Calculated properties

Within r2SCAN+U, a neutral missing Mn atom (V_{Mn}) in MnPO4 (Pnma) (Mn-rich growth conditions) is found to have a defect formation energy of 8.85 eV.
Within r2SCAN, HfMoAl (Cmcm) is found to have a D_calc of 9.51 g cm⁻³, a decomposition energy (negative if stable) of 7 meV/atom, a cohesive energy of 5.55 eV atom⁻¹ and a DOS(E_F) of 0.61 per eV per atom.
LaAu3Zn2 (P6/mmm) was studied in r2SCAN, where its magnetic moment equals 0.00 μ_B/atom.
The (001) surface plane of MgNiO2 (I4_1/amd) was studied in the study of adsorption in HSE06 (starting from r2SCAN's structures), where its CO adsorption energy (HSE06) equals -0.30 eV.
Within r2SCAN, MoNiP2 (P6_3/mmc) is found to have a magnetic moment of 0.00 μ_B/atom.
Within r2SCAN+rVV10, a neutral missing Cu atom (V_{Cu}) in Cu2CdGeTe4 (I-42m) is found to have a change in net spin moment caused by a single vacancy of 0.00 Bohr magnetons.
Within r2SCAN, a neutral missing Se atom (V_{Se}) in Pb4Bi2Se7 (R-3m) is found to have a change in net spin moment caused by a single vacancy of 0.00 Bohr magnetons.
Ag16Zn8CrSn7Te8S24 (Cm) was studied in r2SCAN+rVV10, where its largest atom-resolved magnetic moment equals 2.30 Bohr magnetons, its saturation magnetization equals 0.00 T and its E(lowest non-FM order) − E(FM) equals -5 meV per magnetic atom.
Within r2SCAN, ThNi3Si2 (Imma) is found to have a B_0 of 166 GPa.
Within r2SCAN, the (013) surface plane of BaPd2Bi2 (P2_1/m) is found to have a WF of 3.63 eV.
monoclinic InVO4 (C2/m) was studied in r2SCAN, where its elongation of the Wulff shape equals 1.56, its flatness of the equilibrium crystal habit equals 1.03, its Wulff area fraction of the main facet family equals 75 %, its average surface energy γ_avg of the Wulff particle equals 0.511 J m⁻², its nanoparticle formation energy (size 5 nm) equals -2.190 eV atom⁻¹ and its Wadell sphericity of the Wulff polyhedron equals 0.78.
HfZr2Bi3 (Cmcm) was studied in r2SCAN, where its volume equals 25.1 A^3/atom.
SnGe4O9 (P321) was studied in HSE06, where its ΔE_f equals -1.56 eV atom⁻¹.
The (110) surface plane of Li2Ba3In5 (P4/mbm) was studied in r2SCAN (remark: on (110), N next to Ba, H to Ba and In), where its r2SCAN NH3* dissociation barrier equals 1.12 eV, its activation barrier E_a for dissociative adsorption of NH3(g) calculated with the r2SCAN functional equals 0.34 eV, its r2SCAN energy of NH3 fragments coadsorbed on neighboring sites equals -0.72 eV and its E_TS(NH3 dissociation, r²SCAN) equals 0.341 eV.
The (11-21) surface plane of alpha-Zr was studied in r2SCAN+rVV10, where its surface energy per unit area equals 2.05 J m⁻². In experiments on Zr (α (hcp), P63/mmc), the mean surface energy is 1.9 J/m².
Within r2SCAN+rVV10, SrAg2 (Imma) is found to have an elongation of the Wulff shape of 1.05, a flatness of the equilibrium crystal habit of 1.15, a Wulff area fraction of the main facet family of 40 %, an average surface energy γ_avg of the Wulff particle of 0.816 J m⁻², a nanoparticle formation energy (size 5 nm) of -0.101 eV atom⁻¹ and a Wadell sphericity of the Wulff polyhedron of 0.94.
Within r2SCAN+rVV10, PbSn4Te5 (I4/mmm) is found to have a volume of 32.2 A^3/atom.
Within r2SCAN, BaMn2P2 (I4/mmm) is found to have a D_calc of 4.82 g cm⁻³, a decomposition energy (negative if stable) of -225 meV/atom and a cohesive energy of 4.10 eV atom⁻¹.
BaIn2Te2S2 (Cccm) was studied in an optimally tuned hybrid (PBE-based), where its tuned percentage of short-range HF exchange equals 34.3 % and its second central moment of the Wannier function used in the tuning procedure equals 3.19 Å².
Within r2SCAN, the (121) surface plane of B16As8P7N (I-4) is found to have a surface energy per unit area of 1.79 J m⁻².
The (10-10) surface plane of wurtzite GaP was studied in band alignment in G0W0 (on r2SCAN's bands), where its G₀W₀ ionisation potential (IP) equals 6.05 eV and its E_vac − E_CBM (G0W0, most stable face) equals 3.68 eV. In experiments on GaP (F-43m), the ionisation energy is 5.86 eV. In experiments on GaP (cubic, F-43m), the electron affinity is 3.8 eV.
The (001) surface of PrCuGe2 (Cmcm) was studied in r2SCAN+rVV10, where its surface energy per unit area equals 1.15 J m⁻².
Within RPBE, Heusler Au2ZrIn (compare: mixture) is found to have a RPBE equilibrium volume of 20.31 A^3/atom and a RPBE formation energy of -0.444 eV atom⁻¹. Experimentally, it has a volume of 19.05 Å³/atom (diffraction).
Cl in an interstitial position (Cl_{i}) in hexagonal tungsten bronze-type AlF3 was studied in r2SCAN, against HSE06's band edges, where its donor ionisation energy (E_C − E_D) equals 8.09 eV, its trap depth of the deepest defect level, relative to the nearest band edge equals 4.21 eV and its acceptor energy level E_A measured from the top of the valence band equals 6.05 eV.
Within r2SCAN+rVV10, Tl3Co(NO2)6 (Fm-3) is found to have a B_0 of 33 GPa.
Within r2SCAN, the (102) surface plane of CdIn2GeAs4 (I-42m) is found to have a surface energy per unit area of 0.58 J m⁻².
Zr15NbO32 (I222) was studied in r2SCAN, where its volume equals 11.3 A^3/atom.
Within r2SCAN, CaLa2B10O19 (C2) is found to have a B_0 of 116 GPa.
1T-MoS2 was studied in rev-vdW-DF2, where its D_calc equals 5.03 g cm⁻³, its decomposition energy (negative if stable) equals 269 meV/atom and its DOS(E_F) equals 0.42 per eV per atom. In experiments on MoS2 (hexagonal, P63/mmc), the density is 5060 kg/m³ (298 K).
The (110) surface plane of cubic perovskite SrNbO3 (Pm-3m) was studied in r2SCAN+rVV10, where its surface energy per unit area equals 1.69 J m⁻².
Within r2SCAN, Ti11O14 (C2/m) (remark: the magnetic order is undecided) is found to have a magnetic moment of 0.00 μ_B/atom.
Within HSE06, TlCu3S2 (C2/m) is found to have a calculated smallest direct band-gap energy E_g,dir of 1.36 eV and a calculated band gap in the presence of spin-orbit coupling of 1.03 eV.